[r²SCAN+D3(BJ)] Ti2Pt3S3Se7 (P3m1), at 4 GPa: calculated band gap = 0.0 eV
[WC] TaNb2Co2Al7 (Cm) (remark: doubtful: the average over energy may be far from the value at the Fermi level itself, and can even change the other way): density of states within about 0.4 eV of the Fermi level = 0.662 states/eV per atom
[LDA+SOC] Ti3Mo5 (P4/mmm): energy of formation = -0.2 eV/atom
[HSE03] Cs2AuH5 (I4mm), -2% biaxial strain in the (001) plane: mean electron mass = 0.73 m_e
[HSE06 hybrid DFT] Pt (R-3m): density of states within about 0.2 eV of the Fermi level = 1.088 states/eV per atom, mean Fermi velocity = 5.818 10⁵ m/s
[GGA-PBEsol] Tl2GeI4 (I4/mmm): density = 5.949 g/cm³, mean distance to the nearest neighbour = 2.995 Å, lattice constant a = 5.696 Å, lattice constant c = 17.02 Å, mean distance from the Tl site to its 9 nearest neighbours = 3.803 Å
[r2SCAN meta-GGA] La4Ni8AgAuSb6 (I-42m): lattice constant a = 6.279 Å, lattice constant c = 20.03 Å, density = 8.667 g/cm³, mean distance to the nearest neighbour = 2.670 Å
[HSE06 hybrid DFT] LiCoFeO3 (C2): net moment = 0.2 μB/atom
[AM05] InSeO3F (P-1): mean electron mass = 0.78 m_e
[DFT-LDA] wurtzite GaP (P63mc), at 4 GPa (remark: doubtful): mean electron mass = 0.31 m_e; vs experiment: GaP (F-43m): electron mass 0.25 m_e (n-type, cyclotron mass, B along [100], pulsed-field cyclotron resonance)
[AM05] CaPdSi (P21/c) (remark: doubtful: it includes the strain energy of another functional's geometry): energy of formation = -0.8 eV/atom
[DFT-LDA] Ge2N2O (Cmc21), +2% uniaxial strain along [010] (remark: doubtful): hole mass (harmonic mean over directions) = 1.419 m_e
[r2SCAN meta-GGA] Ti2TaCo (Ama2): energy of formation = -0.1 eV/atom
[GGA-PBEsol] V3Al (P4/mmm): elastic constant C13 = 120.0 GPa, elastic constant C33 = 237.2 GPa, elastic constant C44 = 73.34 GPa, Poisson's ratio (Hill average) = 0.300, longitudinal speed of sound in a polycrystal = 7.001 km/s, transverse speed of sound in a polycrystal = 3.745 km/s
[r2SCAN meta-GGA] hexagonal Laves phase Mn2Co3Ge, -1.5% biaxial strain in the (11-20) plane: density of states within about 0.4 eV of the Fermi level = 0.600 states/eV per atom, spin polarisation near the Fermi level = -46.42 %, largest spin moment on one atom = 3.858 μB, energy relative to the unstrained cell = 5.285 meV/atom, mean in-plane stress, positive in tension = -4.343 GPa
[PET-OMAD-S (machine-learned potential)] Al3B3P4As2 (P3m1): bulk modulus = 99 GPa
[MACE-MPA-0 (machine-learned potential)] Mg2HfGeO6 (R3), R3 order with 54% unlike pairs: energy relative to the R3 order with 46% unlike pairs = 25.08 meV/atom
[WC] PtN2 (Pa-3) (remark: doubtful): mean electron mass = 0.72 m_e
[MACE-MPA-0 (machine-learned potential)] SrZrSe3 (Pnma), +1% uniaxial strain along [001], other dimensions held: energy relative to the unstrained cell = 0.657 meV/atom, uniaxial stress, positive in tension = 0.785 GPa
[SevenNet-l3i5 (machine-learned potential)] Ti2FeCo2 (Immm): shear modulus (Hill average) = 31.82 GPa, Young's modulus (Hill average) = 88.41 GPa, Poisson's ratio (Hill average) = 0.389, longitudinal speed of sound in a polycrystal = 5.160 km/s, transverse speed of sound in a polycrystal = 2.198 km/s, elastic Debye temperature = 310.0 K
[r²SCAN+D3(BJ)] rutile WO2 (P42/mnm): volume = 11 Å³/atom; vs experiment: WO2 (P21/c): volume 11.09 Å³/atom (diffraction)
[GGA-PBEsol] WCoNi6 (P4/mmm): energy of formation = 0.0 eV/atom
[PET-OMat-S (machine-learned potential)] Ti3Ru2Al (P4/mmm): lowest optical phonon at the zone centre (negative if imaginary) = 116.4 cm⁻¹
[GFN1-xTB (tight binding)] WS2 (P-6m2), at 2 GPa (remark: doubtful: it relaxed to a cell whose proportions differ from the given one's by over 8%): volume = 17 Å³/atom; vs experiment: WS2 (R3m) at ambient pressure: volume 17.74 Å³/atom (diffraction)